Cd5ZnP2BiAs in Amm2 ((001)-plane biaxial strain: +3%, cell clamped out of plane) was studied in GGA-PBEsol, where its N(E) within ~0.2 eV of E_F equals 0.120 states/eV per atom, its strain energy equals 8.991 meV per atom and its mean in-plane stress σ_∥ (positive = tensile) equals 2.008 GPa. Within LDA, rock-salt CsF (P = 3 GPa) is found to have a theoretical band gap of 5.75 eV. When CsF (Fm-3m) at ambient pressure is measured, the band gap is 9.9 eV. Within GGA-PBE, InSc2N3 in Immm (ε_[100] = -1.2%, uniaxial) is found to have a conduction-band effective mass of 0.42 m_0. Ge-I was studied in GGA-PBEsol, where its volume per atom equals 22.9 Å^3/atom. In experiments on it, the volume is 22.64 Å³/atom (298 K, diffraction). Within GGA-PBEsol, face-centered cubic Pd is found to have a bulk elastic modulus of 206 GPa. Experimentally, it has a bulk modulus of 180.8 GPa (300 K). Within SevenNet-0 (machine-learned potential), Al5NiCo4 in P4/m is found to have an E_f of -0.65 eV/atom. SnGe in P3m1 ((0001) plane strained biaxially by -1%) was studied in r²SCAN, where its volume per atom equals 28.4 Å^3/atom. HfZnCu2Se4 in I-42m was studied in GGA-PBEsol (remark: doubtful), where its conduction-band effective mass equals 0.56 m_0.